Computed values

* TaRu [#123], +2.4% strain applied along the [100] axis: WC density of states within about 0.2 eV of the Fermi level 1.019 states/eV per atom, mean Fermi velocity 4.681 10⁵ m/s, energy relative to the unstrained cell 5.744 meV/atom, uniaxial stress, positive in tension 4.849 GPa
* Li2CO3 [#12]: HSE06 hybrid DFT calculated smallest direct gap 6.726 eV [experimental value: Li2CO3 (C2/c): optical gap = 7.5 eV (roughly, between 7.1 and 7.6 eV by the onset's assumed shape, at 295 K, by reflection electron energy loss spectroscopy)]
* Ti2MoN3 [#164]: SevenNet-0 (machine-learned potential) (remark: without LO-TO splitting) top optical phonon 486 cm⁻¹
* Zr3MoN4 [#187]: DFT (PBE) energy of formation -1.26 eV per atom
* TiMo [Cmmm], +1% uniaxial strain along [001]: EAM (force field) (remark: doubtful: it relaxed to a cell whose proportions differ from the given one's by over 8%) volume 16.6 Å³ per atom
* tetragonal BaPbO3: PBEsol0 calculated band gap 1.10 eV
* TaTiSi2 [Cmmm]: DFT (PBE) density of states within about 0.2 eV of the Fermi level 0.551 states/eV per atom
* K2Na3Br5 [#139]: PET-MAD-S 1.6 (machine-learned potential) bulk modulus 19 GPa
* LiMnPO4 [Pnma]: PBE+U calculated gap between filled and empty bands at the mesh's k-points, which can be wider than the band gap (0 if under 0.1 eV) 4.04 eV
* In2GaB2P5 [#160]: vdW-DF2 (remark: doubtful: it includes the strain energy of another functional's geometry) energy of formation 0.09 eV per atom
* Li4NiHg2Sn [#160], +1.6% strain applied along the [0001] axis: PET-OMat-S (machine-learned potential) volume 17.0 Å³ per atom
* zinc-blende AlN, +1% equibiaxial strain in (111): PW91 lowest optical phonon at the zone centre (negative if imaginary) 619.4 cm⁻¹, mean electronic relative permittivity 4.619, long-wavelength refractive index (mean over directions) 2.149, birefringence (extraordinary less ordinary index) -0.011 [experimental value: unstrained AlN (P63mc): refractive index = 2.15 (at 413.3 nm); unstrained AlN (zinc blende, F-43m): electronic permittivity = 4.2]
* Sn2TiSiO8 [Cmm2]: SevenNet-0 (machine-learned potential) shear modulus (Hill average) 102.0 GPa, Young's modulus (Hill average) 260.7 GPa
* perovskite KMgH3: PBE+D3 (remark: without LO-TO splitting) top optical phonon 1180 cm⁻¹
* In2GaAlO6 [#187]: DFT (PBEsol) volume 11.2 Å³ per atom
* Ba4Y2ScSbSe10 [#8]: DFT (PBEsol) mean electron mass 0.45 electron masses
* MgCdF4 [#65], -3% equibiaxial strain in (010): PET-OMAD-S (machine-learned potential) energy relative to the unstrained cell 19.82 meV/atom, mean in-plane stress, positive in tension -8.630 GPa
* NiPS3 [#12], ε_biax = +1.5% in the (001) plane, all other strains zero: LDA+U largest spin moment on one atom 1.514 μB [experimental value: unstrained NiPS3 (monoclinic layered honeycomb, C2/m): ordered moment = 1.05 μB (for Ni, quoted from earlier experiment)]
* α-Ga2O3 [R-3c]: DFT (PBEsol) hole mass (harmonic mean over directions) 1.351 m_e
* Mn2ZrTiO6 [R3], +1.5% biaxial strain in the (0001) plane: revPBE (remark: doubtful: it includes the strain energy of another functional's geometry) energy relative to the unstrained cell -15.50 meV/atom
* FeSbO4 [#22], +0.8% equibiaxial strain in (100): r2SCAN meta-GGA longest distance from Sb to its first shell of neighbours 1.990 Å, strain normal to the (100) plane -0.405 %
* InAuSb2 [P3m1]: DFT (PBE) (remark: without LO-TO splitting) top optical phonon 160 cm⁻¹
* NbMoCSi [Pmn21]: r2SCAN meta-GGA density 7.201 g/cm³, mean distance to the nearest neighbour 2.284 Å
* Ga3PAs2 [#156], -1.5% equibiaxial strain in (0001): GFN1-xTB (tight binding) volume 23.0 Å³ per atom
* stishovite (SiO2) [#136], at 8 GPa: PET-OMat-S (machine-learned potential) volume 7.8 Å³ per atom [experimental value: SiO2 (P42/mnm) at ambient pressure: volume = 7.76 Å³/atom (diffraction)]
* Na2Mn2AsSb [#99], -0.75% equibiaxial strain in (001): DFT-LDA largest spin moment on one atom 3.862 μB
* vacancy-ordered double perovskite Rb2SnCl6 [#225]: optB88-vdW mean electron mass 0.44 electron masses
* ZrVN2 [#59]: PET-OMat-S (machine-learned potential) shear modulus (Hill average) 130.4 GPa, Young's modulus (Hill average) 332.1 GPa, Poisson's ratio (Hill average) 0.273, longitudinal speed of sound in a polycrystal 7.826 km/s, transverse speed of sound in a polycrystal 4.372 km/s, elastic Debye temperature 664.8 K
* Rb2HgF4 [I4/mmm]: DFT (PBEsol) volume 20.6 Å³ per atom
* InAlO3 [#194], -1.5% equibiaxial strain in (0001): LAK calculated smallest direct gap 3.640 eV
* Zr2TiTaSi8 [P2]: DFT (PBEsol) volume 15.1 Å³ per atom
* FeSi [#198], lattice fixed to that of RuSi: DFT (PBE) (remark: without LO-TO splitting) top optical phonon 339 cm⁻¹ [experimental value: unstrained FeSi (cubic, P213): highest zone-centre phonon = 466 cm⁻¹ (single crystal, 20 K, infrared reflectivity with Kramers-Kronig analysis)]